Simulation summary

Compound & Space group & Case & lab value & Functional & Remark & Result \\
\hline
NdBi & Fm-3m & (111) surface, ending in half a plane of Nd over Bi & - & r2SCAN+rVV10 & - & work function 2.22 eV \\
cubic Mg₃HgTe₄ & P4̄3m & substitutional Ni impurity at the Mg site (Ni(Mg)) & - & r2SCAN+rVV10 with HSE06 band edges & - & emission width at 300 K (hole capture at charge -1) 0.26 eV \\
SnSSe (Se content 75%) & Pnma & chemically disordered alloy & undoped SnS0.25Se0.75 (alloy, Pnma): band gap 0.94 eV (300 K) & HSE06 hybrid DFT & - & computed band gap 1.07 eV \\
Ta3N5 & Cmcm & Ti on Ta's site, site 4c at 0 0.2 0.25 & - & HSE06 hybrid DFT & - & transition level above valence band (+3/-1) 0.99 eV; transition level below conduction band (+3/-1) 1.25 eV \\
orthorhombic Ge₂O₃(SO₄) & Pmn2₁ & - & - & r2SCAN+rVV10 & - & nearest neighbours (S–O) 1.41 Å; nearest neighbours (Ge–O) 1.72 Å \\
trigonal BiI₃ & P3̄1m & interstitial I (Iᵢ), Δμ from equilibrium with the host's decomposition products & - & r2SCAN+rVV10 with HSE06 band edges & - & formation energy with Fermi level at valence band top (charge +1) 0.55 eV; formation energy with Fermi level at valence band top (charge 0) 2.21 eV; formation energy with Fermi level at valence band top (charge -1) 3.65 eV \\
NiAs-type PtPb(101̄0) surface & - & terminated by Pb over 2 Pt & - & r2SCAN meta-GGA & - & outer atoms move out from slab middle (Pb) -0.07 Å \\
tetragonal BaS₃ & P4̄2₁m & substitutional O impurity at the S site (O(S)), atomic position 4e: 0.18, 0.68, 0.48 & - & r2SCAN+rVV10 with HSE06 band edges & further charges may be stable & unpaired electrons (charge +1) 1; unpaired electrons (charge 0) 0.00 \\